Calculated properties

Calculations on a rutile TiO₂ supercell (8 formula units) with 5 Hf substituting for Ti (single SQS, zero stress, space group Imm2, ideal rutile axes with a ≤ b) with r2SCAN+rVV10 (remark: not checked against measurements) yield an a-axis lattice constant of 4.750 Å, a b-axis length of 4.750 Å, a length of lattice vector c of 3.117 Å, a volume per formula unit of 35.16 Å3 and a largest cell-angle deviation Δθ_max from 90° of 0.7 deg.
Calculations on wurtzite GaN with 25% Sc on the cation sublattice ((0001) layer biaxially strained by -1%, one Ga₃₆Sc₁₂N₄₈ quasirandom cell, no configurational averaging) with r2SCAN+rVV10 (remark: not checked against measurements) yield an a-axis lattice constant of 3.234 Å and a unit-cell dimension along the c axis of 5.238 Å.
Calculations on layered hexagonal Al₀.₆₇Sc₀.₃₃N (layers constrained to be planar) doped with 6.25% Mg on the cation sublattice and charge-compensated by 2.08% vacancies on the N sublattice (zero stress, one Al₂₉Sc₁₆Mg₃N₄₇ special quasirandom structure (SQS)) with r2SCAN+rVV10 (remark: not checked against measurements) yield an a-axis lattice constant of 3.455 Å and a unit-cell dimension along the c axis of 4.281 Å.
Calculations on layered h-Al₀.₆₇Sc₀.₃₃N (constrained flat) doped with 2.08 cat.% Ti and with C on 2.08% of the anion sites (zero stress, one Al₃₁Sc₁₆TiCN₄₇ special quasirandom structure (SQS)) with r2SCAN meta-GGA (remark: not checked against measurements) yield an a-axis lattice constant of 3.439 Å and a unit-cell dimension along the c axis of 4.295 Å.
Calculations on Si-doped polar orthorhombic HfO₂ (Pca2₁) with Si on 3.12% of cation sites (zero stress, one Hf₃₁SiO₆₄ special quasirandom structure (SQS)) with DFT (PBEsol) (remark: not checked against measurements) yield an a-axis lattice constant of 5.241 Å, a b-axis lattice constant of 5.002 Å and a unit-cell dimension along the c axis of 5.029 Å.
With DFT (PBEsol), we obtain for wurtzite Al0.75Sc0.25N with In on 8.33% of the cation sites (stress-free, one quasi-random Al32Sc12In4N48 cell) (remark: not checked against measurements) an a-axis lattice constant of 3.254 Å and a unit-cell dimension along the c axis of 5.075 Å.
Calculations on the polar Pca2₁ phase of ZrO₂ with 6.25 cat.% Ga and compensating vacancies on 1.56% of O sites ((111) layer biaxially strained by 0%, one Zr₃₀Ga₂O₆₃ quasirandom cell, no configurational averaging) with r2SCAN meta-GGA (remark: not checked against measurements) yield an a-axis lattice constant of 5.285 Å, a b-axis lattice constant of 5.059 Å and a unit-cell dimension along the c axis of 5.085 Å.
With r2SCAN meta-GGA, we obtain for ScAlGe (space group Cmcm) (lattice constants a < c < b) a cell parameter a of 3.918 Å, a cell length b of 9.933 Å and a length of lattice vector c of 5.513 Å. Measurements on ScAlGe (Cmcm) find a = 3.934, b = 9.928, c = 5.519 Å (cell quoted from ICSD entry 608009, on the paper's own axes).
With DFT-LDA, we obtain for rock salt AlN with B on 8.33% of the cation sites and Lu on 8.33% of the cation sites (stress-free, one quasi-random Al40B4Lu4N48 cell) (remark: not checked against measurements) an a-axis lattice constant of 4.097 Å.
With r2SCAN+rVV10, we obtain for Sn-substituted Zn₀.₆₇Mg₀.₃₃O in the zinc blende structure, 2.08% of cation sites, charge-balanced by empty cation sites (2.08% of cation sites) (zero stress, one Zn₃₀Mg₁₆SnO₄₈ special quasirandom structure (SQS)) (remark: not checked against measurements) an a-axis lattice constant of 4.554 Å.
With DFT-LDA, we obtain for zb-AlN:Mg,Ta with Mg on 16.7% and Ta on 8.33% of cation sites (zero stress, one Al₃₆Mg₈Ta₄N₄₈ special quasirandom structure (SQS)) (remark: not checked against measurements) an a-axis lattice constant of 4.433 Å.
With DFT (PBEsol), we obtain for zinc blende Ga₀.₇₅Sc₀.₂₅N doped with 8.33% Gd on the cation sites (zero stress, one Ga₃₂Sc₁₂Gd₄N₄₈ special quasirandom structure (SQS)) (remark: not checked against measurements) an a-axis lattice constant of 4.650 Å.
Calculations on L12 ScPd₃ with r2SCAN meta-GGA yield a cell parameter a of 3.9737 Å. Experimentally, ScPd3 (Pm-3m) has a = 3.958 Å (diffraction).
With RPBE, we obtain for L12 NbIr₃ a cell parameter a of 3.938 Å. Experimentally, it has a = 3.893 Å (diffraction).
Calculations on Al₀.₆₇Sc₀.₃₃N in the NaCl (B1) structure containing 4.17% indium on the metal sites (zero stress, one Al₃₀Sc₁₆In₂N₄₈ special quasirandom structure (SQS)) with r2SCAN meta-GGA (remark: not checked against measurements) yield an a-axis lattice constant of 4.248 Å.
Calculations on rutile TiO₂ with 1 Ti replaced by Be and 2 by Ta in a supercell of 16 formula units (lowest in energy of the arrangements tried, relaxed to σij = 0, Cm space group, indexed on the ideal rutile cell with a ≤ b) with DFT (PBEsol) (remark: not checked against measurements; the rutile cell is partly reconstructed; the rutile cell can't hold a distortion that may lower it) yield an a-axis lattice constant of 4.608 Å, a b-axis length of 4.665 Å, a length of lattice vector c of 2.942 Å, a volume per formula unit of 31.61 Å3 and a largest cell-angle deviation Δθ_max from 90° of 0.1 deg.
Calculations on ZnO in the NaCl (B1) structure containing 8.33% beryllium on the metal sites (zero stress, one Zn₄₄Be₄O₄₈ special quasirandom structure (SQS)) with DFT-LDA (remark: not checked against measurements) yield an a-axis lattice constant of 4.204 Å.
With DFT-LDA, we obtain for Al₀.₇₅Sc₀.₂₅N in the NaCl (B1) structure containing 12.5% boron on the metal sites (zero stress, one Al₃₀Sc₁₂B₆N₄₈ special quasirandom structure (SQS)) (remark: not checked against measurements) an a-axis lattice constant of 4.152 Å.
Calculations on zinc blende Al0.83Sc0.17N with In on 4.17% of the cation sites (stress-free, one quasi-random Al38Sc8In2N48 cell) with r2SCAN+rVV10 (remark: not checked against measurements) yield an a-axis lattice constant of 4.473 Å.
Calculations on AlN in the NaCl (B1) structure containing 25% lutetium on the metal sites (zero stress, one Al₃₆Lu₁₂N₄₈ special quasirandom structure (SQS)) with DFT (PBEsol) (remark: not checked against measurements) yield an a-axis lattice constant of 4.260 Å.
With DFT-LDA, we obtain for the polar Pca2₁ phase of ZrO₂ with 6.25 cat.% Lu and compensating vacancies on 1.56% of O sites ((001) layer biaxially strained by -2%, one Zr₃₀Lu₂O₆₃ quasirandom cell, no configurational averaging) (remark: not checked against measurements) an a-axis lattice constant of 5.111 Å, a b-axis lattice constant of 4.926 Å and a unit-cell dimension along the c axis of 5.129 Å.
With r2SCAN meta-GGA, we obtain for nickel disilicide (space group Fm3̄m) a cell parameter a of 5.3861 Å. As measured, NiSi2 (Fm-3m) has a = 5.395 Å (fluorite).
Calculations on wurtzite Al0.67Sc0.33N with B on 8.33% of the cation sites ((0001) film at -2% biaxial strain, one quasi-random Al28Sc16B4N48 cell) with DFT (PBEsol) (remark: not checked against measurements) yield an a-axis lattice constant of 3.187 Å and a unit-cell dimension along the c axis of 5.026 Å.
Calculations on the 8-formula-unit BaZrO₃ perovskite supercell with 6 Ca substituted for Ba (unstressed P42mc structure, one quasi-random configuration, a ≤ b ≤ c in pseudocubic notation) with r2SCAN+rVV10 (remark: not checked against measurements) yield an a-axis lattice constant of 4.052 Å, a b-axis length of 4.061 Å, a length of lattice vector c of 4.061 Å and a volume per formula unit of 66.83 Å3.
With DFT-LDA, we obtain for the polar Pca2₁ phase of ZrO₂ with 3.12 cat.% Mg and compensating vacancies on 1.56% of O sites ((111) layer biaxially strained by -1%, one Zr₃₁MgO₆₃ quasirandom cell, no configurational averaging) (remark: not checked against measurements) an a-axis lattice constant of 5.183 Å, a b-axis lattice constant of 5.004 Å and a unit-cell dimension along the c axis of 5.024 Å.
Calculations on layered hexagonal AlN co-doped with 25 cat% Mg and 12.5 cat% Ta, held flat (in-plane cell vectors of the wurtzite phase's (0001) plane scaled by 0% biaxial strain, one special quasi-random Al₃₀Mg₁₂Ta₆N₄₈ cell) with r2SCAN+rVV10 (remark: not checked against measurements) yield an a-axis lattice constant of 3.218 Å and a unit-cell dimension along the c axis of 4.464 Å.
With r2SCAN+rVV10, we obtain for polar o-HfO₂ co-doped on the cation sublattice with In (3.12%) and Nb (3.12%) (zero stress, one Hf₃₀InNbO₆₄ special quasirandom structure (SQS)) (remark: not checked against measurements) an a-axis lattice constant of 5.232 Å, a b-axis lattice constant of 5.017 Å and a unit-cell dimension along the c axis of 5.045 Å.
With r2SCAN meta-GGA, we obtain for Al₀.₈₃Sc₀.₁₇N in the flat-layer P6_3/mmc-type hexagonal structure (planarity imposed), 12.5% of cation sites occupied by Lu (zero stress, one Al₃₄Sc₈Lu₆N₄₈ special quasirandom structure (SQS)) (remark: not checked against measurements) an a-axis lattice constant of 3.438 Å and a unit-cell dimension along the c axis of 4.327 Å.
Calculations on polar orthorhombic (Pca21) HfO2 ((001) film at -2% biaxial strain) with DFT-LDA (remark: not checked against measurements) yield an a-axis lattice constant of 5.079 Å, a b-axis lattice constant of 4.878 Å and a unit-cell dimension along the c axis of 5.070 Å.
With r2SCAN+rVV10, we obtain for wurtzite AlN with Sr on 4.17% of the cation sites and Zr on 4.17% of the cation sites (stress-free, one quasi-random Al44Sr2Zr2N48 cell) (remark: not checked against measurements) an a-axis lattice constant of 3.163 Å and a unit-cell dimension along the c axis of 5.025 Å.
With DFT-LDA, we obtain for Pca21-phase ZrO₂ doped with 3.12% Y and 3.12% Ga (cation-site basis) and containing 1.56% compensating O vacancies (O-site basis) (zero stress, one Zr₃₀YGaO₆₃ special quasirandom structure (SQS)) (remark: not checked against measurements) an a-axis lattice constant of 5.202 Å, a b-axis lattice constant of 5.024 Å and a unit-cell dimension along the c axis of 5.044 Å.
Calculations on B19 MoRh with DFT (PBEsol) (remark: the lattice has imaginary phonons at 295 K in one or more functionals) yield a cell parameter a of 4.3838 Å, a cell length b of 2.7219 Å and a length of lattice vector c of 4.7772 Å.